| formula | symmetry | case | method | remark | result | experiment |
|---|---|---|---|---|---|---|
| Ga2TeSe | - | sheet | DFT-PBEsol | - | lattice constant a 3.907 Å; mean distance to the nearest neighbour 2.504 Å; height between the outermost atoms 4.893 Å; mean distance from Se to its 3 nearest neighbours 2.515 Å | - |
| Si<sub>2</sub>TiW | P-6m2 | Ga-on-Si substitution (Ga<sub>Si</sub>), 25% Ga-doped | DFT-PBE | - | density of states within about 0.4 eV of the Fermi level 0.594 states/eV per atom | - |
| Al<sub>2</sub>As<sub>2</sub>GaP(11-20) | P3m1 | film thickness 5.9 Å | SCAN | - | ionization potential 5.6 eV | - |
| beta-antimony(III,V) oxide(001) | C2/c | film thickness 3.9 Å | SevenNet-l3i5 (machine-learned potential) | - | surface energy 0.7 J/m2 | - |
| WMoN2 | Pmm2 | (110) surface, 5.0 Å film | DFT-PBEsol | - | work function 3.9 eV | - |
| AlMg | P2/m | - | WC | - | density of states within about 0.4 eV of the Fermi level 0.433 states/eV per atom | - |
| hafnium dioxide(100) | P4<sub>2</sub>/nmc | film thickness 8.9 Å | PBE0@PBE | - | theoretical smallest direct gap 5.637 eV | bulk HfO2 (monoclinic, P21/c): smallest direct gap = 5.61 eV (powder, 300 K, diffuse reflectance) |
| CuO | P42/mmc | - | SevenNet-l3i5 (machine-learned potential) | - | volume 11 Å³/atom | CuO (C2/c): volume = 10.13 Å³/atom (diffraction) |
| Mn2CoNi | P4/mmm | (110) surface, 6.1 Å film | MEAM (force field) | - | surface energy 1.5 J/m2 | - |
| SnPtS4 | C2/m | As substituting for S (next to 2 Pt and 1 Sn), 1 in 24 | rev-vdW-DF2 | doubtful | net spin moment of the cell 0.166 μB; largest spin moment on one atom 0.021 μB | - |
| ordered W<sub>0.5</sub>Mo<sub>0.5</sub>S<sub>1.5</sub>Te<sub>0.5</sub> | P3m1 | - | rev-vdW-DF2 | - | lattice constant a 3.254 Å; lattice constant c 12.80 Å | - |
| ordered MoS<sub>0.5</sub>Te<sub>1.5</sub> | P3m1 | Bi-on-Te substitution (Bi<sub>Te</sub>) (site 3 of 3), 1 out of 12 | r2SCAN+rVV10 | - | theoretical gap between filled and empty levels 0.000 eV | - |
| fcc elemental iron(001) | - | film thickness 3.5 Å | DFT-PBE | not the ground state | density of states at the Fermi level 0.812 states/eV per atom; spin polarisation near the Fermi level -32.87 %; largest spin moment on one atom 2.727 μB | - |
| Ag<sub>3</sub>Sb | Pmmn | - | PET-OMat-S (machine-learned potential) | - | formation energy 0.0 eV/atom | formation enthalpy = 0.841 kJ/mol, or 0.00218 eV per atom (extrapolated from 350–500 K, at 298 K, by a solid-state galvanic cell) |
| beta-tungsten diphosphide(010) | - | film thickness 11.2 Å | RPBE | - | work function 4.9 eV | - |
| ordered InSbTe<sub>1.5</sub>Se<sub>1.5</sub> | - | 2D sheet | DFT-PBE | - | mean distance to the nearest neighbour 2.833 Å; height between the outermost atoms 7.322 Å; lattice constant a 4.158 Å; lattice constant b 7.201 Å; mean distance from Te to its 3 nearest neighbours 2.975 Å; mean distance from Se to its 3 nearest neighbours 2.840 Å | - |
| CdZnTe2 | R3m | (11-20) surface, 4.4 Å film | PBE0@PBE | - | ionization potential 6.2 eV | - |
| As<sub>4</sub>In<sub>8</sub>N<sub>2</sub>PSb | P1 | - | DFT-PBE | - | density of states within about 0.4 eV of the Fermi level 0.163 states/eV per atom | - |
| ruthenium tribromide | P6<sub>3</sub>/mcm | neutral interstitial H (H<sub>i</sub>), 24-atom supercell, Ru-rich conditions | PBE+D3(BJ) | - | formation energy 0.5 eV | - |
| ordered Hg<sub>0.5</sub>Zn<sub>0.5</sub>S<sub>0.5</sub>Se<sub>0.5</sub>(11-20) | P3m1 | film thickness 10.1 Å | RPBE | - | ionization potential 5.4 eV | - |
| WS2 | - | neutral W vacancy in a sheet, 36-atom cell | DFT-HSE06 | - | electron affinity 5.3 eV | - |
| Cd<sub>2</sub>HgSTe<sub>2</sub> | Imm2 | - | PET-MAD-S 1.6+D3(BJ) (machine-learned potential) | without LO-TO splitting | highest zone-center phonon 236 cm-1 | - |
| AlAs<sub>2</sub>GaIn<sub>4</sub>P<sub>4</sub> | P2 | neutral Ga-on-In antisite (Ga<sub>In</sub>) (site 1 of 2), 24-atom host supercell | DFT-PBEsol | - | mean outward shift of the defect site's first shell of neighbours -0.130 Å; largest shift of a host atom 0.141 Å | - |
| Li<sub>2</sub>O<sub>2</sub>V | C2/m | neutral Li monovacancy (v<sub>Li</sub>), 30-atom host supercell | DFT-PBEsol | doubtful: the cells may differ in a second way, such as a distortion that only some of them made, so their differences needn't come from the stated change | mean outward shift of the defect site's first shell of neighbours -0.050 Å; largest shift of a host atom 0.328 Å | - |